DFT results

According to PBE+D3(BJ), a neutral interstitial copper atom in ordered W<sub>0.75</sub>Mo<sub>0.25</sub>Se<sub>2</sub> [P-6m2] (36-atom cell) (remark: doubtful) has a net spin moment of the cell of 0.230 μB and a largest spin moment on one atom of 0.018 μB.

At the DFT (PBEsol) level, a carbon atom occupying a nitrogen lattice site (site 6 of 8) in ordered Ge<sub>0.5</sub>Si<sub>2.5</sub>N<sub>4</sub> [Pm] (1 in 16) shows a lattice constant a of 7.714 Å, a lattice constant b of 2.957 Å, a lattice constant c of 7.742 Å, a mean distance from the doped site to its 3 nearest neighbours of 1.807 Å and a change in volume per atom of 1.295 %.

As measured, MoN (P63mc) has a volume of 10.01 Å³/atom (diffraction). At the DFT (PBEsol) level, molybdenum mononitride [P6<sub>3</sub>/mmc] shows a volume of 10 Å³/atom.

At the r²SCAN+D3(BJ) level, a neutral Ti vacancy in 1T-TiS2 [P-3m1] (27-atom cell) (remark: doubtful: the cell, or its vacuum, may be too small for this result) shows a mean outward shift of the defect site's first shell of neighbours of 0.141 Å and a largest shift of a host atom of 0.936 Å.

When the (001) surface of Mo (Im-3m) is measured, the work function is 4.53 eV (bcc, single crystal, (001) face). According to DFT (PBEsol), molybdenum(001) surface (11.0 Å film) has a work function of 4.0 eV.

Experiment gives HfC (phase not stated) a mean surface energy of 2.13 J/m² (1723 K, multiphase equilibrium). At the PET-OMat-S (machine-learned potential) level, NaCl-type hafnium carbide(110) surface (8.2 Å film) shows a surface energy of 3.4 J/m2.

At the DFT (PBEsol) level, D019 Fe<sub>3</sub>Ga(0001) surface (6.2 Å film) shows a work function of 5.0 eV.

According to DFT (PBE), a neutral magnesium vacancy defect in Li<sub>3</sub>Mg<sub>2</sub> [P-1] (35-atom cell) has a mean outward shift of the defect site's first shell of neighbours of -0.079 Å and a largest shift of a host atom of 0.620 Å.